Calculated properties

MS-PBEl run on In2Ga3P4As (Cm), (010) surface, 4.0 Å film finished: calculated band gap = 2.00 eV
GGA-PBEsol run on Ba₂CP₂Br₂ (#12) finished: calculated band gap = 1.63 eV
GGA-PBEsol run on vanadium(III) chloride (#162), 2D form, 1L finished: calculated band gap = 0.00 eV; vs experimental value: VCl3 (R-3): band gap = 2.08 eV (film, 1 layer, 4.3 K, scanning tunnelling spectroscopy)
LDA run on ordered AgBr₀.₅Cl₁.₅ (#6), 2D form, 2 ML finished: calculated band gap = 0.00 eV
HSE run on Zr₄AuAs (zirconium gold arsenide) (#124), (101)-oriented surface, 4.2 Å thick layer finished: calculated band gap = 0.00 eV
HSE run on HgMg2Zn2SeTe4 (Cm) finished: calculated band gap = 1.19 eV
r²SCAN run on BaZn₂AsSb (100) (#129), 7.3 Å thick layer finished: calculated band gap = 0.00 eV
GGA-PBEsol run on Sr2PdCuAs4, (110) film, about 8 Å thick (on the ordered crystal's own axes), with Pt for the outermost Pd finished: calculated band gap = 0.00 eV